Simulation summary

We ran HSE06 on a sheet of VOCl (-1% biaxial strain in its plane) and found that its largest local spin magnetic moment μ_spin is 1.879 μB. When rhombohedral VTiC2 in R-3m is calculated with WC, the volume per atom is 9.4 Å³/atom. We ran r2SCAN on tetragonal SiGa in I-4m2 (in the unit cell of SiSn) and found that its mean nearest-neighbor separation is 2.767 Å and its avg. NN distance at the Ga site (6 neighbors) is 2.859 Å. When GaSb in Pa-3 is calculated with LAK (remark: doubtful: it includes the strain energy of another functional's geometry), the energy relative to the R-3m phase is -536.8 meV/atom. We ran PBE on cubic perovskite lanthanum aluminate (-4.5% uniaxial deformation along [111], cell otherwise fixed) and found that its strain energy Es is 30.28 meV/atom and its tension-positive uniaxial stress is -20.61 GPa. When monoclinic Si8CGe7 in C2 (under biaxial strain of -0.75% in the (001) plane) is calculated with GFN1-xTB (tight binding) (remark: doubtful: the gap is so narrow that the bands may be inverted), the hole eff. mass (directional harmonic avg.) is 0.258 m₀. When tetragonal Zn2HgMgTe4 in P-4m2 (-0.75% uniaxial strain parallel to [100]) is calculated with PBE, the volume per atom is 32.4 Å³/atom. We ran GFN1-xTB (tight binding) on WS2 in P63/mmc (remark: doubtful) and found that its conduction-band effective mass is 0.87 m₀. We ran PBEsol on NiAs-type nickel(II) telluride in P6_3/mmc (remark: without LO-TO splitting) and found that its highest optical phonon frequency at Γ is 215 cm^-1. When VWTi2O8 in Pmmm is calculated with LDA, the largest local spin magnetic moment μ_spin is 0.868 μB. When trigonal AlInN2 in P3m1 (under an applied pressure of 3 GPa) is calculated with PW91, the calculated bandgap energy is 0.97 eV. Experiment gives Al0.5In0.5N (alloy, wurtzite, P63mc) an optical gap of 2.56 eV (film, sputtered on sapphire, degenerate n-type 10^20-10^21 cm-3, Burstein-Moss shifted). When cubic NiCoRuTa in F-43m is calculated with PET-OMat-S (machine-learned potential), the E_form is -0.03 eV atom⁻¹. We ran MACE-MPA-0 (machine-learned potential) on SrCuN in P63/mmc and found that its E_form is -0.08 eV atom⁻¹. We ran SevenNet-l3i5 (machine-learned potential) on tetragonal TaPb2ScO6 in P4/mmm (Pmmm initial structure) and found that its energy relative to the P4/mmm phase is 0.00 meV/atom. When orthorhombic TiHf2ZrS8 in C222 (+3% uniaxial strain parallel to [001]) is calculated with HSE06, the calculated Eg^dir is 0.905 eV. When 2H-silicon carbide in P6_3mc (applied [0001]–[1-100] shear of +3.38%) is calculated with GFN1-xTB (tight binding), the calculated Eg^dir is 4.167 eV. As measured, unstrained SiC (cubic, F-43m) has a smallest direct gap of 6.0 eV (300 K). When sapphire (alumina) is calculated with SevenNet-l3i5 (machine-learned potential), the volume per atom is 8.8 Å³/atom. As measured, it has a volume of 8.53 Å³/atom (diffraction). When monoclinic AlGa2P3 in Cc is calculated with PBEsol, the E_form is -0.45 eV atom⁻¹. When monoclinic AlGa5P3As3 in Cm (-2% uniaxial strain parallel to [100]) is calculated with PBEsol, the maximum first-shell Ga–neighbour separation r_max is 2.441 Å and the avg. transverse strain εT is 0.627 %. We ran MACE-MPA-0 (machine-learned potential) on orthorhombic Zr2SrCaO6 in Amm2 and found that its E_form is -3.32 eV atom⁻¹. When hcp palladium is calculated with GFN1-xTB (tight binding) (remark: without LO-TO splitting), the highest optical phonon frequency at Γ is 182 cm^-1. When Sr2HfPbO6 in Fm-3m is calculated with MACE-MPA-0 (machine-learned potential), the volume per atom is 14.9 Å³/atom. We ran PW91 on tetragonal rutile tin dioxide and found that its frequency of the lowest Γ-point optical mode (negative values denote imaginary frequencies) is 72.65 cm^-1. We ran PBE on calcite (calcium carbonate) and found that its frequency of the lowest Γ-point optical mode (negative values denote imaginary frequencies) is 111.1 cm^-1. We ran HSE06@PBE on HgZnS2 in P63mc (+1.6% uniaxial strain along [11-20]) and found that its calculated bandgap energy is 1.34 eV. When Nb2SC MAX phase is calculated with LDA, the D(E) averaged from about 0.2 eV below to about 0.2 eV above EF is 0.415 states/eV per atom. When cubic SrTiO3 in Pm-3m (+1.5% biaxial strain in the (001) plane) is calculated with r2SCANh, the calculated bandgap energy is 2.85 eV. Measurements on unstrained SrTiO3 (perovskite, Pm-3m) find a band gap of 3.25 eV (indirect). We ran HSE06@PBE on trigonal AgRbGeF6 in P3m1 (-0.8% uniaxial strain parallel to [0001]) and found that its calculated bandgap energy is 5.04 eV. When cubic TaCa3O4 in Pm-3m is calculated with PBEsol, the volume per atom is 12.3 Å³/atom. We ran PBE on cubic Ta (tantalum) in Im-3m and found that its bulk modulus is 198 GPa. As measured, it has a bulk modulus of 190 GPa (298 K). We ran PET-MAD-S 1.6 (machine-learned potential) on α-tungsten trioxide in P4/nmm (+3% uniaxial strain parallel to [110]) and found that its strain energy Es is 16.56 meV/atom and its tension-positive uniaxial stress is 12.47 GPa. When trigonal IrCoRuSi6 in P3m1 is calculated with PBE, the D(E) averaged from about 0.2 eV below to about 0.2 eV above EF is 0.375 states/eV per atom.